[DFT (PBEsol)] Ca₂MgAuN (P4/mmm), constrained to the Ca₂MgZnN lattice: theoretical band gap Eg = 0.00 eV
[DFT (PBEsol)] CaGa2SSe3 (P1): theoretical band gap Eg = 2.28 eV
[HSE06+D3(BJ)] 3R-NbS₂, under 4 GPa: electronic density of states near the Fermi level (within about 0.2 eV) = 0.640 states/eV per atom, average band velocity magnitude at EF = 3.351 10⁵ m/s
[HSE06 hybrid DFT] Li₄OBr₂ (I4/mmm), (110) biaxial strain, ε∥ = +2%, ε⊥ = 0: average nearest-neighbor distance = 2.159 Å, smallest first-neighbour distance of lithium = 1.878 Å, maximum distance from Li to its first-shell neighbors = 1.971 Å
[OFR2] CaLiGa₃ (I4̄m2), under uniaxial strain of -4.5% in the [100] direction: electronic density of states near the Fermi level (within about 0.2 eV) = 0.346 states/eV per atom
[HSE06 hybrid DFT] ZnAg (Fd3̄m): electronic density of states near the Fermi level (within about 0.2 eV) = 0.221 states/eV per atom
[LAK] BaRuN₃ (Pmc2₁): electronic density of states near the Fermi level (within about 0.2 eV) = 0.214 states/eV per atom
[PBEsol+DMFT] Mg2RuH6 (Fm-3m), at 3 GPa: largest local d moment surviving at long times in the paramagnet = 0.016 μB, maximum equal-time d-shell moment = 1.196 μB
[EAM (force field)] L10 AuCu (P4/mmm), [110] axis strained by +1.6%, remaining dimensions unchanged (remark: doubtful: it relaxed to a cell whose proportions differ from the given one's by over 8%): ΔE vs. the undeformed cell = 2.595 meV per atom, uniaxial stress (+ tensile, − compressive) = 3.577 GPa
[r2SCAN meta-GGA] Zn₂In₂GaGe (P1), (001) in-plane biaxial strain of -1.6%: maximum distance from Ga to its first-shell neighbors = 2.726 Å, strain along the (001) plane normal = 1.154 %
[MACE-MPA-0 (machine-learned potential)] BeCdHgSe₃ (P3m1): Voigt–Reuss–Hill shear modulus = 15.17 GPa, isotropic Young's modulus in the Voigt–Reuss–Hill (VRH) scheme = 41.34 GPa, elastic stiffness c11 = 67.70 GPa, elastic stiffness c12 = 40.68 GPa, elastic stiffness c13 = 34.34 GPa, elastic stiffness c33 = 102.7 GPa
[r²SCAN+D3(BJ)-ATM] Sr₅Ag (P4/mmm): electronic density of states near the Fermi level (within about 0.2 eV) = 1.047 states/eV per atom
[vdW-DF3-opt1] Y₂C₃N₆ (C2/m) (remark: doubtful): hole conductivity effective mass (directional harmonic mean) = 1.495 m_0
[r²SCAN+D3(BJ)] Mg₂SO₄ (P2/c): average distance from the Mg site to the atoms in its nearest-neighbour shell = 2.057 Å
[r2SCAN meta-GGA] CuPtCo₂O₄ (P2/c): smallest first-neighbour distance of copper = 1.923 Å, maximum distance from Cu to its first-shell neighbors = 1.923 Å
[SOGGA] Mn₃Co₄Si (P4/mmm): heat of formation = -0.23 eV atom⁻¹
[r2SCAN meta-GGA] Fe₃Ni (R3̄m): volume = 11.5 Å³/atom
[DFT-LDA] Ag₃Au₃O₄ (R3̄m), [0001] axis strained by +3.6%, remaining dimensions unchanged: electronic density of states near the Fermi level (within about 0.2 eV) = 0.751 states/eV per atom
[PET-MAD-S 1.6 (machine-learned potential)] La₂Pt₄InCd₃ (P4̄m2): heat of formation = -0.68 eV atom⁻¹
[AM05] V₃Ta₂Al (P4/mmm), constrained to the V₃W₂Al lattice: theoretical band gap Eg = 0.00 eV
[DFT (PBEsol)] Nb6Mo (R-3): theoretical band gap Eg = 0.00 eV
[HSE06+D3] NbS3-I (P-1), +1.6% biaxial strain in the (001) plane, other dimensions held: theoretical lowest direct bandgap = 1.449 eV, ΔE vs. the undeformed cell = 4.937 meV per atom, mean biaxial stress (tension positive) = 2.768 GPa [lab value: unstrained NbS3 (type II, P21/m): band gap 0.38 eV (Peierls (CDW) gap 2Δ, below the Peierls transition, resistivity)]
[HSE06 hybrid DFT] MgGeZnSe₃ (P3m1): theoretical band gap Eg = 0.53 eV
[LAK] Hf₆TlGaN (F4̄3m): theoretical band gap Eg = 0.00 eV
[rVV10] C₅H₁₀N₂O₆ (P2₁), under 8 GPa (remark: doubtful: the cell isn't fully relaxed): volume = 7.1 Å³/atom [lab value: C5H10N2O6 (P21) at ambient pressure: volume 9.01 Å³/atom (80 K, diffraction)]
[PBE0] Na2AlBSe4 (I-4): theoretical lowest direct bandgap = 4.351 eV
[r2SCAN meta-GGA] Ir3AgCu2 (P3m1): volume = 14.0 Å³/atom
[PBEsol+D3] RbLaSe₂ (R3̄m), constrained to the RbLaS₂ lattice: elastic stiffness c13 = 40.38 GPa, elastic stiffness c33 = 75.62 GPa, elastic stiffness c44 = 33.73 GPa, ν_VRH = 0.299, polycrystalline longitudinal sound velocity = 4.002 km/s, transverse elastic wave velocity in the polycrystal = 2.142 km/s
[r²SCAN+D3(BJ)] AuFeFBr₃ (P1): total magnetic moment per atom = 0.00 μB/atom
[HSE06 hybrid DFT] Hf₅Ir (C2/m): heat of formation = -0.31 eV atom⁻¹
[r2SCAN meta-GGA] Sn3Ge12C (P3m1): heat of formation = 0.26 eV atom⁻¹
[HSE06 hybrid DFT] KIBr (Cm) (remark: doubtful): electron effective mass = 0.35 m_0